tetragonal CsI2F in P4/mmm by LDA -> volume 35.3 Å^3/atom
Sr4NbSb3O14 in Cm by SevenNet-l3i5 (machine-learned potential) -> volume 14.6 Å^3/atom
monoclinic Pt2Ni5Al7 in P2/m by SevenNet-l3i5 (machine-learned potential) -> volume 12.9 Å^3/atom
monoclinic BaCaNi in P21/m by r2SCAN -> volume 35.3 Å^3/atom
cubic Ni6InGaN in F-43m by PBEsol -> volume 11.2 Å^3/atom
hexagonal Ag12AlGa5 in P-62m by r2SCAN -> volume 16.7 Å^3/atom
monoclinic BaTiO3 in C2/c by MACE-MPA-0 (machine-learned potential) -> volume 18.6 Å^3/atom; vs experimental value: BaTiO3 (R3m): volume 12.84 Å³/atom (diffraction)
trigonal Ba3As2O2Se6 in P-3m1 by MACE-MPA-0 (machine-learned potential) -> volume 29.7 Å^3/atom